Simulation summary

formula	symmetry	case	method	V/N [Å^3/atom]	lab value
trirutile Ta2MgO6	-	-1.5% isotropic strain within the (001) plane	r²SCAN	11.2	unstrained Ta2MgO6 (P42/mnm): volume = 11.38 Å³/atom (diffraction)
Zn3BeSe4	P-43m, cubic	-	r²SCAN	21.3	-
Sn9Si	R3m, rhombohedral	-	HSE	33.5	-
PdSrSi3	I4mm, tetragonal	-	OFR2	18.4	-
CoNb2	I4/mcm, tetragonal	-1.5% isotropic strain within the (110) plane	r2SCAN+rVV10	15.1	-
CdNa2GeS4	I-4, tetragonal	-	GGA-PBEsol	24.5	-
AlGa2Sr2	Immm, orthorhombic	-	HSE	28.4	-
PbLaO2Cl	I4mm, tetragonal	-	HSE	21.7	-
Zr2NbN	P63/mmc	-	r²SCAN	16.9	-
InYSe2	R3m, rhombohedral	-	r²SCAN	28.8	-
Nb2Ru	Fmmm	-	GGA-PBEsol	16.2	-
Ag2RhTi	I4/mmm, tetragonal	-	OFR2	15.3	-
HfSe2	Pnma	-	r²SCAN	21.0	-
Au2SiSb	R3m, rhombohedral	-	MACE-MPA-0 (machine-learned potential)	21.1	-
NaKS	P4/nmm, tetragonal	-	GGA-PBEsol	25.3	-
Pd4Ca2SiGeAs2	Amm2, orthorhombic	-	r2SCAN-L	18.7	-
MoP	P-6m2, hexagonal	-	r2SCAN+rVV10	14.3	volume = 14.35 Å³/atom (diffraction)
Bi4GaIn3	P-43m, cubic	-	BEEF-vdW	39.9	-
WV	Pm-3m, cubic	-	LAK	14.8	-
Ti3WPd2	Cmmm	at 4.5 GPa	PET-MAD-S 1.6 (machine-learned potential)	15.2	-
Ba4SrTe5	R-3m	-	SevenNet-0 (machine-learned potential)	42.7	-
Ga3B2As5	R3m, rhombohedral	-	r²SCAN	19.0	-
BaSbAsBi	Cm, monoclinic	-	GGA-PBEsol	32.5	-
Sn2ZrS2Se4	P3m1, trigonal	-	HSE06+D3(BJ)	23.5	-
NiPt2Mg	Cmmm, orthorhombic	-	HSE	14.4	-
PtZrY	P4/nmm, tetragonal	-	GGA-PBEsol	23.6	-
wurtzite CdSe	P63mc	+2% biaxial strain in the (10-10) plane	r²SCAN	29.4	unstrained CdSe (P63mc): volume = 28.05 Å³/atom (diffraction)
MoHfS3Te	P3m1, trigonal	-0.8% isotropic strain within the (0001) plane	r2SCAN+rVV10	21.4	-
TaRb2SCl5	I4mm, tetragonal	-	rev-vdW-DF2	27.8	-
Sn4Ni	Fmmm, orthorhombic	-	GGA-PBEsol	23.2	-
Li2AuHf	F-43m, cubic	-	SevenNet-l3i5 (machine-learned potential)	17.0	-
RuV3	Pm-3n, cubic	-	r²SCAN	13.3	-